| Compound | Symmetry | Functional | Result | measured |
|---|---|---|---|---|
| Li16Ta2N8O | R-3, #148 | MACE-MPA-0 (machine-learned potential) | mean atomic volume 9.9 Å^3/atom | - |
| In2AlN2As | Pm, #6 | MACE-MPA-0 (machine-learned potential) | mean atomic volume 17.3 Å^3/atom | - |
| Ba2CuTeO6 | I4/mmm, #139 | SevenNet-0 (machine-learned potential) | mean atomic volume 14.2 Å^3/atom | Ba2CuTeO6 (I4/m): volume = 13.50 Å³/atom (diffraction) |
| ordered SnSe0.5Te0.5 | Cm, #8 | GGA-PBEsol | calculated band gap 0.00 eV | - |